| Compound | Symmetry | System | Method | Remark | Result | observed |
|---|---|---|---|---|---|---|
| TaMoCo6 | P4/mmm | - | RPBE | doubtful: it includes the strain energy of another functional's geometry | enthalpy of formation -0.1 eV per atom | - |
| rutile TiO2 | P42/mnm | at 6 GPa | DFT (PBEsol) | - | volume per atom 10 Å³ per atom | TiO2 (P42/mnm) at ambient pressure: volume 10.41 Å³/atom (diffraction) |